1. rhombohedral As1 O3 Y1 in R3m: TASK (remark: doubtful) hole mass (harmonic mean over directions) 3.530 m_e
2. cubic Li3 Te4 V1 in P4̄3m: HSE06 lowest optical phonon at the zone centre (negative if imaginary) 29.66 cm⁻¹
3. monoclinic Au4 Ga4 La1 Sc2 Y1 in C2/m: PBEsol bulk modulus 102 GPa
4. CsCl-type PdAl, +2.4% biaxial strain in the (001) plane, other dimensions held: EAM (force field) (remark: without LO-TO splitting) highest zone-center phonon 208 cm⁻¹
5. MgZn2O3 in P3m1, at 15 GPa: PBEsol calculated smallest direct gap 1.356 eV; vs observed: MgZn2O3 (alloy, P63mc): band gap 3.99 eV (film, optical transmission)
6. monoclinic Pb2 Se4 Sr1 Tl2 in C2/m, on the lattice of Cs2SrPb2Se4: HSE06 (remark: without LO-TO splitting) highest zone-center phonon 167 cm⁻¹
7. 4H-SnS₂ in P6₃mc, -1% biaxial strain in the (0001) plane: rev-vdW-DF2 energy relative to the unstrained cell 2.216 meV/atom, mean in-plane stress, positive in tension -1.491 GPa
8. Ti3RuCN3 in R3m: r²SCAN density of states within about 0.2 eV of the Fermi level 0.474 states/eV per atom